hybrid DFT (HSE06) run on beta-NiAl, +2% strain along [110], no Poisson relaxation (remark: without LO-TO splitting) finished: highest zone-center phonon = 293 cm-1
PET-OMAD-S (machine-learned potential) run on ordered Ga0.5Al0.5BN2 (R3m) (remark: without LO-TO splitting) finished: highest zone-center phonon = 1147 cm-1
DFT (PBEsol) run on PtAu3 (C2/m) (remark: without LO-TO splitting) finished: highest zone-center phonon = 169 cm-1
EAM (force field) run on FePdPt2 (P4/mmm), uniaxial strain ∥ [110]: +0.75% (remark: without LO-TO splitting) finished: highest zone-center phonon = 220 cm-1
PET-OMat-S (machine-learned potential) run on TaSi3Ge4 (Pm) (remark: without LO-TO splitting) finished: highest zone-center phonon = 426 cm-1
DFT (PBEsol) run on Tc2As3P5 (P1) (remark: without LO-TO splitting) finished: highest zone-center phonon = 473 cm-1
DFT (r2SCAN) run on ordered Mg0.75Hg0.25Se0.5Te0.5 (P3m1) (remark: without LO-TO splitting) finished: highest zone-center phonon = 301 cm-1
r2SCAN+D3(BJ)-ATM run on Mg2Ta2O7 (Fd-3m) (remark: without LO-TO splitting) finished: highest zone-center phonon = 962 cm-1
HSE06+D3 run on Sn2SiS2Se4 (P3m1), P = 1 GPa (remark: without LO-TO splitting) finished: highest zone-center phonon = 471 cm-1
DFT (r2SCAN) run on NaBaSF (P4/nmm), uniaxial strain ∥ [001]: +2.4% (remark: without LO-TO splitting) finished: highest zone-center phonon = 321 cm-1
DFT (r2SCAN) run on Mg2GeZn2O5 (R3m) (remark: without LO-TO splitting) finished: highest zone-center phonon = 599 cm-1
DFT-LDA run on ZnTe (P6422), +2.25% uniaxial strain along [0001] (remark: without LO-TO splitting) finished: highest zone-center phonon = 200 cm-1 [expt.: unstrained ZnTe (zinc blende, F-43m): highest zone-centre phonon = 177 cm⁻¹ (single crystal, 300 K, off-resonance Raman)]